Nb1 O6 Sc1 Sr2 [#25] / LDA / calculated band gap: 1.38 eV
H1 I1 La2 Se2 [#25] / HSE06@PBE / calculated band gap: 0.94 eV
Ba2MnCrO6 [P4/mmm] / PBE (remark: not the ground state) / calculated band gap: 0.00 eV
Ga1 Mg2 Ni3 [#166], +3% [11̄00] uniaxial strain / LDA / calculated band gap: 0.00 eV
LaLuAl2O6 [R32], +1.2% biaxial strain in the (0001) plane / HSE06@PBE / calculated band gap: 7.12 eV
fluorite-type SnO₂ [#225], lattice fixed to that of ZrO₂ / PBEsol / calculated band gap: 0.20 eV [experiment: SnO2 (phase not stated): band gap = 3.5 eV (approximate value, undoped n-type)]
B6 N5 P1 [#38] / PBE+D3 / calculated band gap: 0.37 eV
fluorite CdF₂, at a pressure of 4 GPa / HSE06@PBE / calculated band gap: 5.20 eV [experiment: CdF2 (cubic fluorite, Fm-3m) at ambient pressure: band gap = 8.0 eV]
ordered Ga₀.₅Al₀.₅Bi [#115], -2% [001] uniaxial strain / RPBE / calculated band gap: 0.00 eV
TaMoAs2Cl2 [P-6m2] / r2SCAN+rVV10 / calculated band gap: 0.00 eV
Al4 Ga1 In1 N6 [#8] / rSCAN / calculated band gap: 2.87 eV
ordered Sn₀.₅Si₀.₅O₂ [#65], +1.5% biaxial (001) strain at constant perpendicular cell length / TPSS / calculated band gap: 1.63 eV
O5 Ta2 [#65] / HSE06@PBE / calculated band gap: 4.01 eV [experiment: O5 Ta2 (Amm2): band gap = 4.0 eV (powder, diffuse reflectance)]
Pb1 Se2 Zn1 [#166], at a pressure of 1 GPa / r2SCAN / calculated band gap: 0.00 eV
O5 Sn1 W1 [#6] / PBE0@PBE / calculated band gap: 2.82 eV
C1 Ge2 Sn1 [#187] / HSE06 / calculated band gap: 0.00 eV
hexagonal Pd2Ge [P-62m], +4.5% biaxial strain in the (10-10) plane, other dimensions held / PBE / calculated band gap: 0.00 eV
ordered ZrS₀.₂Se₁.₈ [#156] / HSE06 / calculated band gap: 0.68 eV
ordered Hf₀.₅Zr₀.₅N [#123], -3% equibiaxial strain in (001) / PBEsol / calculated band gap: 0.00 eV
hexagonal La2O3 [P-3m1], +0.5% biaxial strain in the (0001) plane / HSE06 / calculated band gap: 5.23 eV [experiment: unstrained La2O3 (P-3m1): band gap = 5.5 eV (optical edge)]
Al2 O6 Pb1 Sn1 [#25], lattice fixed to that of Sc₂PbSnO₆ / PBE / calculated band gap: 0.66 eV
Li6NBr3 [I4/m] / HSE06@PBE / calculated band gap: 3.36 eV
Bi1 O6 Ru2 Ti1 [#146] / revPBE / calculated band gap: 0.00 eV
monoclinic NaOH [#11], -1.6% [001] uniaxial strain / HSE06@PBE / calculated band gap: 4.64 eV
ordered NiGe₀.₅Si₀.₅ [#11], +2% equibiaxial strain in (001) / optB88-vdW / calculated band gap: 0.00 eV
ordered Hf₀.₅Zr₀.₂₅Ti₀.₂₅S₂ [#10], uniaxial strain ∥ [010]: +4.5%, transverse dimensions constant / PBE / calculated band gap: 0.45 eV
Ge4Si5C3 [P3m1], at 6 GPa / PBE / calculated band gap: 0.00 eV
ordered MnZr₀.₅Ti₀.₅O₃ [#146] / LDA / calculated band gap: 1.26 eV
Ag1 N1 O3 [#160] / PBE+D3 / calculated band gap: 1.60 eV
Ni6 Pd1 [#71], +0.8% equibiaxial strain in (010) / revPBE / calculated band gap: 0.00 eV
Se6 Sn7 Te1 [#12], lattice fixed to that of Ge₇Se₆Te / r2SCAN / calculated band gap: 0.00 eV
Na1 O6 Pb2 Y1 [#123], at a pressure of 4 GPa / PBE / calculated band gap: 0.00 eV